DFT results

In the lab, bulk BeO (wurtzite, P63mc) shows a band gap of 10.6 eV. We ran PW91 on a (10-10)-oriented surface of wurtzite beryllia (11.7 Å film) and found that its calculated smallest direct gap is 5.770 eV.
Experiment gives bulk InS (β, orthorhombic) a smallest direct gap of 2.58 eV. We ran DFT (LDA) on a sheet of InS (P63/mmc) (2 layers) and found that its calculated smallest direct gap is 1.282 eV.
When CdHgTe2 (P3m1) is calculated with B3LYP+D4, the calculated smallest direct gap is 0.880 eV.
When BaSnS2 (P21/c) is measured, the band gap is 2.4 eV (monoclinic). We ran HSE06@PBE on BaSnS2 (P21/c) and found that its calculated smallest direct gap is 2.451 eV.
Measurements on bulk TiO2 (rutile, P42/mnm) find a smallest direct gap of 3.2 eV. We ran DFT-HSE06 on a (1 0 0)-oriented surface of rutile (titania) (13.9 Å film) and found that its calculated smallest direct gap is 3.671 eV.
When the (10-10) surface of Na2LiF3 (P-3m1) (11.0 Å film) is calculated with HSE06@PBE, the calculated smallest direct gap is 7.237 eV.
We ran HSE06@PBE on BiSbSe3 (Cc) and found that its calculated smallest direct gap is 1.158 eV.
We ran PBE+D3(BJ) on AsSbSTe2 (R3m) and found that its calculated smallest direct gap is 0.328 eV.
When ZnGeP2 (I-42d) is measured, the smallest direct gap is 2.34 eV (300 K, reflectance spectra). We ran HSE03 on chalcopyrite ZGP and found that its calculated smallest direct gap is 1.940 eV.
Experiment gives Sb2Se3 (Pnma) a smallest direct gap of 1.17 eV (orthorhombic, 298 K). We ran PBE+D3 on antimony(III) selenide (Pnma) and found that its calculated smallest direct gap is 0.840 eV.
When the (110) surface of Mg2SSe (P4/mmm) (8.0 Å film) is calculated with DFT (LDA), the calculated smallest direct gap is 2.129 eV.
We ran DFT-r2SCAN on a (11-20)-oriented surface of ZnGaPS (R3m) (7.6 Å film) and found that its calculated smallest direct gap is 2.720 eV.
Experiment gives NaBiS2 (alloy, Fm-3m) a band gap of 1.4 eV (nanostructure, optical absorption). When the (11-20) surface of NaBiS2 (R-3m) (16.1 Å film) is calculated with revPBE+D3(BJ), the calculated smallest direct gap is 1.572 eV.
In the lab, BN (hexagonal (layered), P63/mmc) shows a smallest direct gap of 6.42 eV (film, 300 K, photocurrent excitation spectroscopy). When a 2D slab of r-boron nitride (R3m) (3 layers) is calculated with TPSS, the calculated smallest direct gap is 4.525 eV.
We ran r2SCAN+D3(BJ)-ATM on a 2D slab of ordered In0.5Ga0.5Te (P63mc) (1 layer) and found that its calculated smallest direct gap is 1.786 eV.
In the lab, bulk InN (zincblende, F-43m) shows a band gap of 0.61 eV (direct). When the (110) surface of InN (F-43m) (10.7 Å film) is calculated with PW91, the calculated smallest direct gap is 0.431 eV.